{"compound": "Th2Co14Ni3", "space_group": "R-3m", "method": "r²SCAN", "mean atomic volume [Å³ per atom]": 12.8}
{"compound": "Y2RhAs", "space_group": "Cmcm, #63", "method": "PBE", "mean atomic volume [Å³ per atom]": 23.3}
{"compound": "NpCuPO", "space_group": "P4/nmm, #129", "method": "r²SCAN", "mean atomic volume [Å³ per atom]": 14.8, "experiment": "volume = 14.57 Å³/atom (100 K, diffraction)"}
{"compound": "B1 rubidium fluoride", "method": "r2SCAN+U+rVV10", "mean atomic volume [Å³ per atom]": 21.8, "experiment": "volume = 22.43 Å³/atom (diffraction)"}
{"compound": "Cs4CuO4", "space_group": "C2/m, #12", "method": "r²SCAN", "mean atomic volume [Å³ per atom]": 23.7}
{"compound": "cubic perovskite AgZnF3", "method": "HSE06", "mean atomic volume [Å³ per atom]": 13.1, "experiment": "volume = 11.77 Å³/atom (diffraction)"}
{"compound": "CoReCl6", "space_group": "P-6", "method": "r2SCAN+U+rVV10", "mean atomic volume [Å³ per atom]": 22.0}
{"compound": "Ba2PdWO6", "space_group": "Fm-3m", "method": "r2SCAN+U", "mean atomic volume [Å³ per atom]": 14.1}